Calculated properties

crystal & symmetry & case & theory & remark & result & measured \\
\hline
tetragonal TaNb₃Se₂ (tantalum niobium selenide) & P4mm, #99 & - & vdW-DF-cx & - & electronic DOS in a window of about ±0.2 eV centered on the Fermi energy 0.601 states/eV per atom & - \\
orthorhombic SrSiO₃ & P2₁2₁2₁, #19 & - & r²SCAN & without LO-TO splitting & highest optical phonon frequency at Γ 1052 cm-1 & - \\
LaPbSbO6 & P312 & +2% biaxial strain in the (11-20) plane, other dimensions held & DD-RSH-CAM & - & calculated electronic band gap 4.75 eV & - \\
orthorhombic SrLaIr₄Ge₄ (strontium lanthanum iridium germanide) & Cmmm, #65 & - & MACE-MPA-0 (machine-learned potential) & without LO-TO splitting & highest optical phonon frequency at Γ 220 cm-1 & - \\
orthorhombic NbAsS & Immm, #71 & uniaxial strain ε = -3% along [001] & PBEsol & - & a 3.522 Å; b-axis lattice constant 4.992 Å; unit cell dimension c 11.51 Å; ρ_calc 6.563 g/cc; mean nearest-neighbour distance 2.510 Å; shortest S–X distance (X in the first shell) 2.536 Å & - \\
trigonal Hg₂Cd₄SeTe₅ & P3m1, #156 & - & GAM & without LO-TO splitting & highest optical phonon frequency at Γ 143 cm-1 & - \\
trigonal Mo₄S₂Se₅Te & P3m1, #156 & - & r2SCAN+rVV10 & - & volume per atom 20.5 Å³/atom & - \\
LiYAuIn & F-43m & - & r²SCAN & - & heat of formation -0.74 eV per atom & - \\
trigonal LiHgBiF₆ (lithium mercury bismuth fluoride) & P3, #143 & - & r²SCAN & without LO-TO splitting & highest optical phonon frequency at Γ 415 cm-1 & - \\
orthorhombic MgB₂O₄ & Cccm, #66 & - & HSE06 & - & volume per atom 8.2 Å³/atom & - \\
orthorhombic TaV₂Ge₆ (tantalum vanadium germanide) & C222, #21 & - & PET-OMat-S (machine-learned potential) & - & heat of formation -0.17 eV per atom & - \\
ZnInGaSe4 & I-4 & - & r²SCAN & - & static dielectric constant 10.2 & - \\
Ge5Si2C & P3m1 & - & SevenNet-0 (machine-learned potential) & without LO-TO splitting & highest optical phonon frequency at Γ 676 cm-1 & - \\
Al2SSe2 & I41md & - & r2SCAN+rVV10 & - & heat of formation -1.04 eV per atom & - \\
monoclinic intermetallic VCr₂ & C2/m, #12 & - & r²SCAN & - & ⟨d⟩ from the Cr site to its 8 NNs 2.482 Å & - \\
rhombohedral MgCdS₂ (magnesium cadmium sulfide) & R3m, #160 & uniaxial strain ∥ [0001]: +1%, transverse dimensions constant & PBEsol & - & energy relative to the unstrained structure 0.537 meV per atom; uniaxial normal stress (compression negative) 0.928 GPa & - \\
BaSnTe2 & R-3m & - & PBEsol on HSE06 bands + spin-orbit coupling & - & μ_n (directional avg., T = 300 K) 115.0 cm²/(V s); basal-plane electron mobility at 300 K 147.5 cm²/(V s); 300 K electron mobility along the crystallographic c-axis 49.89 cm²/(V s); Tr(μ_h)/3 at T = 300 K 35.46 cm²/(V s); mobility of holes parallel to the basal plane at T = 300 K 40.80 cm²/(V s); out-of-plane (c-axis) hole mobility at 300 K 24.79 cm²/(V s) & - \\
Sr2ScBiO6 & I4/m & - & r2SCAN+D3(BJ) & doubtful & harmonic average of the effective mass of holes over crystal directions 2.279 m_e & - \\
ThSi2-type YSi2 & I41/amd & - & r²SCAN & without LO-TO splitting & highest optical phonon frequency at Γ 425 cm-1 & - \\
Cu4Sn & I4/m & +1.6% biaxial strain in the (001) plane, other dimensions held & PBEsol & - & electronic DOS in a window of about ±0.2 eV centered on the Fermi energy 0.267 states/eV per atom; energy relative to the unstrained structure 5.803 meV per atom; mean in-plane stress (negative in compression) 4.121 GPa & - \\
rhombohedral Zn₃Ga₂O₆ (zinc gallium oxide) & R3m, #160 & - & PBEsol & - & electron effective mass 0.18 m_e & - \\
rhombohedral In₃GaAlSb₅ (indium gallium aluminum antimonide) & R3m, #160 & sheared by +4.5% between the [0001] and [11̄00] axes & HSE12s+SOC & - & energy relative to the unstrained structure 4.954 meV per atom; shear component of the stress tensor 1.078 GPa & - \\
zinc blende InN & - & -4.5% (110) biaxial strain, out-of-plane dimension fixed & r²SCAN & without LO-TO splitting & highest optical phonon frequency at Γ 542 cm-1 & InN (F-43m): highest zone-centre phonon 457 cm⁻¹ (film, Raman scattering) \\
rhombohedral LiSr₂O₆I & R3̄, #148 & - & PBEsol+D3(BJ) & without LO-TO splitting & highest optical phonon frequency at Γ 733 cm-1 & - \\